Simulation summary

We ran r²SCAN+rVV10 on TlCu4Br5 in P-4m2 and found that its volume per atom is 23.8 Å³ per atom.

We ran DFT (r2SCAN) on ScNiH4 in P4/mmm and found that its ρ is 4.15 g/cm3, its E_coh per atom is 3.24 eV per atom and its Fermi-level density of states is 0.32 per eV per atom.

When RbIO4 (I41/a) is measured, the volume is 19.04 Å³/atom (diffraction). We ran DFT (r2SCAN) on scheelite-type rubidium periodate and found that its volume per atom is 19.1 Å³ per atom.

We ran DFT (r2SCAN) on barium chromium telluride (Ba3CrTe5) in P6_3/mcm and found that its total magnetic moment per atom is 0.00 μB/atom.